Simulation summary

| compound | space group | case | functional | result | measured |
|---|---|---|---|---|---|
| Ag2CdSiS3Te | Pm | - | DFT-HSE06 | atomic volume 25 Å3/atom | - |
| AuP3O8 | C2/m | - | TPSS | E_form -1.7 eV/atom | - |
| 6H-ZnS | - | - | DFT-PBEsol | harmonic mean of the directional hole effective masses 0.388 mₑ | ZnS (phase not stated): hole mass 0.57 m_e (weighted average) |
| PtSn2 | I4/mcm | - | DFT-r2SCAN | atomic volume 21 Å3/atom | PtSn2 (Fm-3m): volume 22.25 Å³/atom (diffraction) |
| GeSn2Zn3O6 | P4mm | - | rev-vdW-DF2 | E_form -1.3 eV/atom | - |
| BaAgBi | P63/mmc | ε_biax = +1.5% in the (11-20) plane | DFT-PBEsol | strain perpendicular to the (11-20) plane -0.891 % | - |
| monoclinic CoGe | C2/m | - | optPBE-vdW | density of states within about 0.2 eV of the Fermi energy 0.575 states/eV per atom | - |
| ordered Ga0.25Al0.75As | P-43m | - | GLLB-SC | harmonic mean of the directional hole effective masses 0.242 mₑ | - |
| Hf2TiPd2Ni2Sb4 | Pm | - | r²SCAN-L | calculated bandgap 0.0 eV | - |
| NbRh2 | Fd-3m | - | DFT (LDA) | density of states within about 0.2 eV of the Fermi energy 1.410 states/eV per atom | - |
| CaRhO6Br | P312 | ε_biax = -1.2% in the (0001) plane | B1WC | calculated smallest valence-to-conduction band gap at the same k-point 2.704 eV | - |
| PbHf2ZrO7 | P21/m | - | DFT-PBEsol | effective mass of electrons 0.85 mₑ | - |
| FePdNi | Imm2 | - | PET-OMat-S (machine-learned potential) | E_form -0.1 eV/atom | - |
| NaHg2GaS4 | I-42m | ε_biax = +2.25% in the (001) plane | SOGGA | calculated smallest valence-to-conduction band gap at the same k-point 0.635 eV | - |
| WNbPt2 | Cmmm | - | BLYP | E_form -0.4 eV/atom | - |
| SnCdSSe | P2/m | ε_biax = -0.8% in the (001) plane | DFT-PBEsol | energy relative to the unstrained structure 0.777 meV/atom; average in-plane normal stress (+ tensile, − compressive) -0.610 GPa | - |